Calculated properties

At the r²SCAN, from the Fermi surface level, perovskite SrVO3 shows an average plasma frequency ω_p of 3.27 eV. As measured, SrVO3 (Pm-3m) has a plasma energy of 2.42 eV (film, Drude fit to infrared ellipsometry).
At the r²SCAN, from the Fermi surface level, V3Ir2Pt (space group P4/mmm) shows an average plasma frequency ω_p of 5.09 eV.
At the r²SCAN+rVV10, from the Fermi surface level, LiZr4S7 (space group P-3m1) shows an average plasma frequency ω_p of 2.95 eV.
At the r²SCAN, from the Fermi surface level, Ti3Ni2Ga (space group Fd-3m, cubic) shows an average plasma frequency ω_p of 1.71 eV.
At the r²SCAN, from the Fermi surface level, ordered Ta0.5Nb0.5N (space group Pm, monoclinic) shows an average plasma frequency ω_p of 3.17 eV.
At the r²SCAN+rVV10, from the Fermi surface level, Lu3Se4 (space group I4/mmm) shows an average plasma frequency ω_p of 3.85 eV.
At the r²SCAN, from the Fermi surface level, Lu2CO (space group P4/mmm, tetragonal) shows an average plasma frequency ω_p of 2.86 eV.
At the r²SCAN, from the Fermi surface level, LuC (space group Fm-3m, cubic) shows an average plasma frequency ω_p of 7.16 eV.